Calculated properties

Calculations on Hg$_6$ZnSeTe$_6$ (R3m, no. 160) (-1% uniaxial strain along [0001]) with Stillinger-Weber (force field) yield an average volume per atom of 31.8 Å3/atom.

Calculations on GaB$_5$N$_3$P$_3$ (P$\bar{6}$m2, no. 187) with rev-vdW-DF2 yield an average volume per atom of 13.2 Å3/atom.

Calculations on Na2CuClBr2 (P3m1) with PET-MAD-S 1.6 (machine-learned potential) yield an average volume per atom of 22.4 Å3/atom.

With Tersoff (force field), we obtain for silicon dioxide (SiO$_2$) (P6$_3$22, no. 182) (at 2 GPa) an average volume per atom of 16.1 Å3/atom. As measured, SiO2 (P3221) at ambient pressure has a volume of 12.56 Å³/atom (diffraction).